First-principles data

| Crystal | Symmetry | experiment | Functional | Remark | Result |
|---|---|---|---|---|---|
| gamma-MnO2 | C2/m | MnO2 (rutile, P42/mnm): ordered moment = 2.34 μB (for Mn, neutron scattering) | PBE | - | maximum atomic magnetic moment μ_max 2.31 μB; magnetization 0.00 T; energy change from FM to the most stable non-FM ordering -86 meV per magnetic atom |
| BiMnTe2I | C2/m | - | r2SCAN+rVV10 | - | maximum atomic magnetic moment μ_max 4.48 μB; magnetization 0.00 T; energy change from FM to the most stable non-FM ordering -23.3 meV per magnetic atom |
| MnZnSb | P21/m | - | r2SCAN | - | maximum atomic magnetic moment μ_max 3.66 μB; abs((N_↑ − N_↓)/(N_↑ + N_↓)) at E_F 0.0 % |
| Gd5 Li3 Pt3 Te9 | P31m | - | r2SCAN+rVV10 | the magnetic order is undecided | maximum atomic magnetic moment μ_max 7.02 μB; magnetization 0.43 T |
| Ba2 Ni1 O6 Tc1 | Fm-3m | - | r2SCAN+U | - | maximum atomic magnetic moment μ_max 1.73 μB; magnetization 0.27 T; abs((N_↑ − N_↓)/(N_↑ + N_↓)) at E_F 100 %; energy change from FM to the most stable non-FM ordering 12.7 meV per magnetic atom |
| Cs3 F6 Mn2 | I4/mmm | - | r2SCAN+U | - | maximum atomic magnetic moment μ_max 4.18 μB; magnetization 0.00 T; energy change from FM to the most stable non-FM ordering -27 meV per magnetic atom |
| Cd1 O3 V1 | Pnma | net moment = 0.2 μB/atom (roughly, at 2 K, by SQUID magnetometry, on a polycrystal) | r2SCAN+U | - | maximum atomic magnetic moment μ_max 0.73 μB; magnetization 0.17 T; energy change from FM to the most stable non-FM ordering 1 meV per magnetic atom |
| YFeCo | Imma | - | PBEsol | - | maximum atomic magnetic moment μ_max 2.10 μB; magnetization 0.71 T; abs((N_↑ − N_↓)/(N_↑ + N_↓)) at E_F 47 %; energy change from FM to the most stable non-FM ordering 31 meV per magnetic atom |
| HfZrFe4 | F-43m | - | r2SCAN | - | maximum atomic magnetic moment μ_max 2.49 μB; magnetization 0.96 T; abs((N_↑ − N_↓)/(N_↑ + N_↓)) at E_F 6 %; energy change from FM to the most stable non-FM ordering 108 meV per magnetic atom |
| NiSi(BO3)2 | R-3 | - | r2SCAN+U | the magnetic order is undecided | maximum atomic magnetic moment μ_max 1.74 μB; magnetization 0.29 T; energy change from FM to the most stable non-FM ordering 0.0 meV per magnetic atom |
| H6 Mg1 Mo1 O6 | P1 | - | r2SCAN+U+rVV10 | the magnetic order is undecided | maximum atomic magnetic moment μ_max 1.16 μB; magnetization 0.21 T; energy change from FM to the most stable non-FM ordering 0.0 meV per magnetic atom |
| Fe4 Li3 Mn1 O8 | P1 | - | r2SCAN | - | maximum atomic magnetic moment μ_max 3.60 μB; energy change from FM to the most stable non-FM ordering -309 meV per magnetic atom |
| NaCo4O8 | I4/m | - | r2SCAN | the magnetic order is undecided | maximum atomic magnetic moment μ_max 0.51 μB; magnetization 0.00 T; abs((N_↑ − N_↓)/(N_↑ + N_↓)) at E_F 0.0 %; energy change from FM to the most stable non-FM ordering -1 meV per magnetic atom |
| K1 Mn2 O4 | P1 | - | r2SCAN+U | - | maximum atomic magnetic moment μ_max 3.29 μB; magnetization 0.00 T; energy change from FM to the most stable non-FM ordering -22 meV per magnetic atom |
| Gd1 Ru3 Si2 | P6/mmm | - | r2SCAN | - | maximum atomic magnetic moment μ_max 7.15 μB; magnetization 0.72 T; abs((N_↑ − N_↓)/(N_↑ + N_↓)) at E_F 27 %; energy change from FM to the most stable non-FM ordering 62 meV per magnetic atom |
| Cr1 F6 Li3 | P-31m | - | r2SCAN+U | the magnetic order is undecided | maximum atomic magnetic moment μ_max 2.37 μB; magnetization 0.31 T; energy change from FM to the most stable non-FM ordering 0.0 meV per magnetic atom |
| Cd1 F24 Mn7 Ni4 | P2 | - | r2SCAN+U | - | maximum atomic magnetic moment μ_max 4.25 μB; magnetization 0.00 T; energy change from FM to the most stable non-FM ordering -21 meV per magnetic atom |
| Y2Bi | I4/mmm | - | r2SCAN | - | maximum atomic magnetic moment μ_max 0.45 μB; magnetization 0.16 T; abs((N_↑ − N_↓)/(N_↑ + N_↓)) at E_F 8 % |
| Al2 Eu1 H8 | P-1 | - | r2SCAN | - | maximum atomic magnetic moment μ_max 6.72 μB; magnetization 0.77 T; energy change from FM to the most stable non-FM ordering 2 meV per magnetic atom |
| As2 Co1 Fe1 | P21/m | - | r2SCAN | - | maximum atomic magnetic moment μ_max 1.79 μB; magnetization 0.00 T; abs((N_↑ − N_↓)/(N_↑ + N_↓)) at E_F 0.0 %; energy change from FM to the most stable non-FM ordering -68 meV per magnetic atom |
| Co3 Mn1 Y2 | C2/m | - | r2SCAN | - | maximum atomic magnetic moment μ_max 3.35 μB; magnetization 0.76 T; abs((N_↑ − N_↓)/(N_↑ + N_↓)) at E_F 36 %; energy change from FM to the most stable non-FM ordering 78 meV per magnetic atom |
| Cr1 F7 Hf1 Rb1 | C2/m | - | r2SCAN+U | the magnetic order is undecided | maximum atomic magnetic moment μ_max 3.17 μB; magnetization 0.00 T; energy change from FM to the most stable non-FM ordering 0.0 meV per magnetic atom |
| Ba2PaTiO6 | Fm-3m | - | r2SCAN | - | maximum atomic magnetic moment μ_max 0.59 μB; magnetization 0.00 T |
| Na1 O3 Ru1 | Pnma | - | r2SCAN | - | maximum atomic magnetic moment μ_max 1.29 μB; magnetization 0.00 T; energy change from FM to the most stable non-FM ordering -152 meV per magnetic atom |